Calculated properties

formula & symmetry & case & experiment & theory & remark & result \\
\hline
orthorhombic GaTi2Si & Pmc21, #26 & (0 1 0) slab, thickness t = 15.3 Å & - & DFT-PBEsol & - & density of states within about 0.2 eV of the Fermi level 0.944 states/eV per atom \\
monoclinic TiZrGeSi3 & C2, #5 & (1 0 0) slab, thickness t = 8.7 Å & - & DFT (LDA) & - & density of states within about 0.2 eV of the Fermi level 0.482 states/eV per atom \\
orthorhombic MoSeTe & Pmn21, #31 & isolated sheet, layer count 2 & - & r2SCAN+rVV10 & - & density of states within about 0.2 eV of the Fermi level 0.251 states/eV per atom \\
Hf5C2N3 & R-3m & (100) surface, 11.2 Å film & - & DFT-PBE & - & density of states within about 0.2 eV of the Fermi level 0.316 states/eV per atom \\
titanium nitride & - & (0 0 1) slab, thickness t = 16.8 Å & - & DFT (LDA) & - & density of states within about 0.2 eV of the Fermi level 0.405 states/eV per atom \\
TiPdSi2 & Pmn21 & (100) surface, 5.9 Å film & - & WC & - & density of states within about 0.2 eV of the Fermi level 0.661 states/eV per atom \\
trigonal PdTeSe & P3m1, #156 & - & - & DFT-PBEsol & - & density of states within about 0.2 eV of the Fermi level 0.443 states/eV per atom \\
cubic Ga2PdLi & Fm-3m, #225 & - & - & rev-vdW-DF2 & - & density of states within about 0.2 eV of the Fermi level 0.272 states/eV per atom; mean Fermi velocity 9.967 10⁵ m/s \\
WAlN2 & P3m1 & (11-20) surface, 7.5 Å film & - & DFT-PBE & - & density of states within about 0.2 eV of the Fermi level 0.175 states/eV per atom \\
tetragonal NiCoNbSi2 & I-4m2, #119 & (1 0 0) slab, thickness t = 3.6 Å & - & DFT-PBEsol & - & density of states within about 0.2 eV of the Fermi level 1.150 states/eV per atom \\
rock-salt nickel oxide & - & (1 1 0) slab, thickness t = 4.5 Å & - & DFT-PBE & not the ground state; doubtful & density of states within about 0.2 eV of the Fermi level 0.645 states/eV per atom; spin polarisation near the Fermi level -0.17 %; largest spin moment on one atom 0.203 μB \\
Ti2C & Fd-3m & (001) surface, 8.6 Å film & - & DFT (LDA) & - & density of states within about 0.2 eV of the Fermi level 0.608 states/eV per atom \\
NbRh & - & (110) film, about 8 Å thick, with Cu for the outermost Rh & - & DFT-PBEsol & - & density of states within about 0.2 eV of the Fermi level 1.096 states/eV per atom \\
trigonal germanium diselenide & P-3m1, #164 & isolated sheet, number of layers: 1 & - & PBE+D3(BJ) & - & density of states within about 0.2 eV of the Fermi level 0.297 states/eV per atom \\
inverse Heusler RuMn2Si & - & (1 1 0) slab, thickness t = 8.1 Å & - & DFT-PBEsol & doubtful & density of states within about 0.2 eV of the Fermi level 0.901 states/eV per atom; spin polarisation near the Fermi level 18.36 %; largest spin moment on one atom 2.667 μB \\
monoclinic Mo3Nb2 & C2/m, #12 & - & - & r2SCAN+rVV10 & - & density of states within about 0.2 eV of the Fermi level 0.519 states/eV per atom \\
AlZr3 & - & (111) thin film, ~8 Å thick, outermost Al replaced by Cd & - & DFT-PBE & - & density of states within about 0.2 eV of the Fermi level 1.455 states/eV per atom \\
hexagonal PdCo & P-6m2, #187 & - & Co0.5Pd0.5 (alloy, Fm-3m): ordered moment 1.97 μB (for Co, magnetic diffuse neutron scattering) & DFT-PBE & - & density of states within about 0.2 eV of the Fermi level 0.996 states/eV per atom; mean Fermi velocity 3.379 10⁵ m/s; spin polarisation near the Fermi level -73.89 %; largest spin moment on one atom 1.919 μB \\
rock-salt InN & Fm-3m & (001) surface, 13.9 Å film & - & rev-vdW-DF2 & doubtful & density of states within about 0.2 eV of the Fermi level 0.060 states/eV per atom \\
tetragonal Ni2KS2 & I4/mmm, #139 & (1 0 1) slab, thickness t = 7.3 Å & - & DFT-PBE & - & density of states within about 0.2 eV of the Fermi level 0.921 states/eV per atom; spin polarisation near the Fermi level -35.49 %; largest spin moment on one atom 0.564 μB \\
D024 Ni3Ti & - & (0001) slab, thickness t = 18.5 Å & - & DFT (r2SCAN) & doubtful & density of states within about 0.2 eV of the Fermi level 0.265 states/eV per atom \\
monoclinic ZrHfSe3Te & P21/m, #11 & isolated sheet, number of layers: 1 & - & PBE+D3(BJ) & doubtful & density of states within about 0.2 eV of the Fermi level 0.124 states/eV per atom \\
tetragonal CuBaSbF & P4/nmm, #129 & (1 0 0) slab, thickness t = 9.0 Å & - & PBEsol+D3(BJ) & - & density of states within about 0.2 eV of the Fermi level 0.537 states/eV per atom \\
calcium monosilicide & - & (100) thin film, around 11 Å in thickness & - & DFT (LDA) & - & density of states within about 0.2 eV of the Fermi level 0.550 states/eV per atom \\
monoclinic ReMoS2Se2 & Cm, #8 & - & - & DFT (LDA) & - & density of states within about 0.2 eV of the Fermi level 0.429 states/eV per atom \\
hexagonal YLa3 & P63/mmc, #194 & (0001) slab, thickness t = 12.0 Å & - & DFT-PBE & - & density of states within about 0.2 eV of the Fermi level 2.112 states/eV per atom \\
monoclinic Ti2FeS4 & C2/m, #12 & - & - & DFT-PBE & - & density of states within about 0.2 eV of the Fermi level 0.640 states/eV per atom \\
hexagonal SnPb3 & P63/mmc, #194 & (0001) slab, thickness t = 5.6 Å & - & PW91 & doubtful & density of states within about 0.2 eV of the Fermi level 0.573 states/eV per atom \\
rhombohedral ferric oxide & R-3c, #167 & (0001) slab, thickness t = 8.8 Å & - & DFT-PBE & - & density of states within about 0.2 eV of the Fermi level 0.778 states/eV per atom; spin polarisation near the Fermi level -99.09 %; largest spin moment on one atom 3.553 μB \\
tetragonal MoTiN & I41md, #109 & (1 1 0) slab, thickness t = 5.9 Å & - & DFT (LDA) & - & density of states within about 0.2 eV of the Fermi level 0.964 states/eV per atom \\
TiSe & Pnma & - & - & PW91 & - & density of states within about 0.2 eV of the Fermi level 0.586 states/eV per atom \\
AuMg & - & (110) thin film, ~9 Å thick, outermost Mg replaced by Cd & - & PBE+D3 & - & density of states within about 0.2 eV of the Fermi level 0.334 states/eV per atom \\